Calculated properties

Formula, Space group, Functional, Cell volume per atom [A^3/atom], measured
C20H28CuNa2O26, No. 12, r²SCAN+rVV10, 9.2, -
La4Zn3Al, R-3m, DFT (r2SCAN), 26.8, -
CuDy2SrO5, No. 62, DFT (r2SCAN), 13.2, volume 13.41 Å³/atom (diffraction)
AlNi5Mg2B2, No. 127, DFT (r2SCAN), 10.9, -